Heusler InAu2Lu, Mg at the In position, on 1 of 8 sublattice sites
functional: r2SCAN
electronic density of states near the Fermi level (within about 0.4 eV): 0.375 states/eV per atom

Zn2Mg2BaSi3 [P-4m2, No. 115], Cs at the Ba position, on 1 of 4 sublattice sites
functional: LDA
electronic density of states near the Fermi level (within about 0.4 eV): 0.205 states/eV per atom

BaNa4K [P-6m2, No. 187]
functional: PBE+D3(BJ)
electronic density of states near the Fermi level (within about 0.4 eV): 0.750 states/eV per atom

Pb2PtLi6 [P-62m, No. 189], Sn at the Pb position, on 1 of 6 sublattice sites
functional: PBE
remark: doubtful
electronic density of states near the Fermi level (within about 0.4 eV): 0.258 states/eV per atom

SnMnCu2S4 [Fmm2, No. 42]
functional: RPBE
electronic density of states near the Fermi level (within about 0.4 eV): 0.156 states/eV per atom
DOS spin polarization near EF: 13.30 %
max. atomic spin moment ms: 4.041 Bohr magnetons
lab value: SnMnCu2S4 (I-42m): ordered moment = 4.28 μB (for Mn, at 2 K, by neutron diffraction, on a single crystal)

MoW4C5 [Cm, No. 8]
functional: vdW-DF-C09
electronic density of states near the Fermi level (within about 0.4 eV): 0.180 states/eV per atom

VZr2N3 [P-3m1, No. 164], Sn at the Zr position, 25% Sn substitution
functional: PBE
remark: doubtful
electronic density of states near the Fermi level (within about 0.4 eV): 0.395 states/eV per atom

TaSi3C4 [P-43m]
functional: BLYP
remark: doubtful
electronic density of states near the Fermi level (within about 0.4 eV): 0.392 states/eV per atom

Ir3Mo [Pm-3m, No. 221], neutral H in an interstitial position, 32-site supercell
functional: PBEsol
electronic density of states near the Fermi level (within about 0.4 eV): 0.762 states/eV per atom

SnTaS2Se2 [Pm, No. 6], Sb at the Se position (next to 2 Sn and 1 Ta), on 1 of 8 sublattice sites
functional: r2SCAN+D3(BJ)
electronic density of states near the Fermi level (within about 0.4 eV): 0.249 states/eV per atom

ScAgSn [P31m], Al substituting for Sn (next to 6 Ag and 3 Sc), 1 in 9
functional: LDA
electronic density of states near the Fermi level (within about 0.4 eV): 0.359 states/eV per atom

VNbS4 [P-6m2], Co substituting for V, 1 in 4
functional: PBE+D3(BJ)
electronic density of states near the Fermi level (within about 0.4 eV): 0.570 states/eV per atom